Simulation summary

tetragonal CoCu4Al2 [I4mm] was studied in DFT-HSE06, where its calculated band gap equals 0.00 eV. Within mBEEF, MgSc2O4 [Cmce] (remark: doubtful) is found to have a hole mass (harmonic mean over directions) of 2.188 m_e. Within DFT-r2SCAN, MoReS3Se [P3m1] (at 2 GPa) is found to have a spin polarisation near the Fermi level of 54.68 % and a largest spin moment on one atom of 0.742 μB. Within DD-RSH-CAM, rhombohedral Ca2MnBr6 [R-3] is found to have a calculated band gap of 6.63 eV. Within DFT (LDA), rhombohedral CrTeBr [R3m] is found to have a calculated band gap of 0.54 eV. Within MS-B86bl, cubic MgZrPdCd [F-43m] is found to have a calculated band gap of 0.00 eV. Within DFT (LDA), monoclinic Pb3BeSSe3 [Cm] is found to have a mean electron effective mass of 0.42 electron masses. Within WC, tetragonal Cu8Ga [I4/mmm] (uniaxial strain ε = +2% along [001]) is found to have a density of states within about 0.2 eV of the Fermi level of 0.313 states/eV per atom. Within r2SCAN+D3(BJ), cubic molybdenum hexafluoride [Im-3m] (at p = 6 GPa) (remark: without LO-TO splitting) is found to have a highest zone-center phonon frequency of 819 cm⁻¹. tetragonal Nb8Cu [I4/mmm] was studied in DFT-PBEsol, where its lowest optical phonon at the zone centre (negative if imaginary) equals 109.9 cm⁻¹. trigonal Pb5Si10C [P3m1] was studied in DFT-PBEsol, where its formation energy equals 0.42 eV per atom. Within DFT-r2SCAN, rhombohedral Fe4MnAl2 [R-3m] (at p = 2 GPa) is found to have a net magnetic moment of 1.75 μB per atom. SO2 [P42/mbc] was studied in Hartree-Fock, where its onset of strong absorption (10 per μm) equals 14.46 eV, its reflectance at 589 nm equals 4.039 %, its refractive index at 589 nm equals 1.503, its extinction coefficient at 589 nm equals 0.000, its refractive index at 193 nm equals 1.547 and its extinction coefficient at 193 nm equals 0.000. In the lab, SO2 (Aea2) shows a refractive index of 1.48 (film, at 670 nm, 85 K, two-angle laser interferometry). orthorhombic Li2CuTaSe2S2 [Fmm2] was studied in r2SCAN0, where its calculated smallest direct gap equals 3.507 eV. Within DFT-PBEsol, orthorhombic Mn5In [Cmmm] is found to have a density of states within about 0.2 eV of the Fermi level of 0.991 states/eV per atom, a spin polarisation near the Fermi level of 1.85 % and a largest spin moment on one atom of 3.094 μB. Within DFT-HSE06, AlB4N5 [I-4m2] (-1% biaxial strain in the (100) plane) is found to have a volume of 6.5 Å³ per atom.